Computed values

| Crystal | Symmetry | Case | observed | Method | Remark | Result |
|---|---|---|---|---|---|---|
| sillimanite (Al₂SiO₅) | - | - | band gap 9.1 eV (single crystal, XPS valence edge plus core-level electron energy loss onset) | HSE06 | - | computed least direct gap 7.23 eV |
| LiLa2TaO6 | P21/c | ion: Cu, by: interstitial, directions: 1 | - | HSE06 (on a learned potential's structures, which DFT didn't relax again where its forces were small, with any size correction from that potential's own relaxations, and in HSE06's lattice) | here with no correction for the supercell's size | migration barrier for interstitial Cu along the easiest path, by HSE06 1.33 eV |
| trigonal V₂Cd₂C | P3̄m1 | - | - | r²SCAN | - | magnetic moment 0.0 μB/atom |
| Ir7Al6Si8 | Im-3m | neutral Ir vacancy, Ir-rich | - | r²SCAN | - | formation energy -1.2 eV |
| monoclinic In₈Ga₃N₁₁ | P2₁ | - | - | a fit to the RPA's screening (on r2SCAN's bands) | - | inverse range of the screening 1.31 Å⁻¹ |
| AuInS2 | P42/m | - | - | HSE06+D3 | - | magnetic moment 0.0 μB/atom |
| Ho2Ge2O7 | C2/m | - | - | HSE06 | 4f levels left out | computed least direct gap 5.85 eV |
| antiperovskite Mg3AsN | Pm-3m | - | - | r²SCAN | - | magnetic moment 0.0 μB/atom |
| tetragonal MgCdGe₂As₄ | I4̄ | - | - | r2SCAN+rVV10 | - | volume 25 Å³/atom |
| Mn3O2(TeO3)2 | C2 | - | - | r2SCAN+U+rVV10 | - | volume 14 Å³/atom |
| cubic ordered Sr₀.₇₅Ca₀.₂₅O | Pm3̄m | - | - | G₀W₀@r2SCAN | - | computed band gap by G0W0 5.79 eV |
| tetragonal CaZnAsF | P4/nmm | - | - | r²SCAN | - | volume 17 Å³/atom |